Calculated properties

Formula; Space group; System; Functional; Remark; Result; experiment
Pt3Zn3Ga2; Pmm2; -; DFT-r2SCAN; -; density of states within about 0.2 eV of the Fermi level 0.395 states/eV per atom; -
GeSb₂Se₄; -; 2D slab; HSEsol; -; calculated smallest direct gap 0.599 eV; -
YSc₂In₃N₆; C2/m; -; HSE03; -; calculated band gap 2.8 eV; -
W₃VS₇Se; P3m1; -; r2SCAN+rVV10; -; "density of states within about 0.4 eV of the Fermi level 0.121 states/eV per atom; spin polarisation near the Fermi level -38.83 %; largest spin moment on one atom 0.953 μB"; -
β-quartz SiO₂; -; -; Vashishta (force field); -; lowest optical phonon at the zone centre (negative if imaginary) -100.7 cm⁻¹; -
In2GaAlP4; R3m; at 3 GPa; GFN1-xTB (tight binding); -; volume 23 Å³ per atom; -
Sr₂HfSnO₆; C2/m; at 1.5 GPa; DFT-PBE; -; volume 14 Å³ per atom; -
VSeTe; -; 2D slab, +1% biaxial strain in its plane; DFT-PBEsol; -; net magnetic moment 0.3 μB per atom; -
Pb₂HfSnO₆; Pmm2; -; DFT-r2SCAN; -; calculated band gap 3.2 eV; -
demicheleite-(Br) (BiSBr); -; -; r2SCAN+D3(BJ); without LO-TO splitting; highest zone-center phonon frequency 298 cm⁻¹; highest zone-centre phonon = 286.7 cm⁻¹ (Raman spectroscopy)
Sr₂HfTiO₆; Amm2; -3% biaxial strain in the (100) plane; DFT-PBE; -; "lattice constant a 8.139 Å; lattice constant b 5.603 Å; lattice constant c 5.669 Å; density 6.392 g/cm³; mean distance to the nearest neighbour 2.088 Å; shortest distance from Sr to its first shell of neighbours 2.698 Å"; -
Sb₂SeTe₂; -; 2D slab; WC; without LO-TO splitting; highest zone-center phonon frequency 188 cm⁻¹; -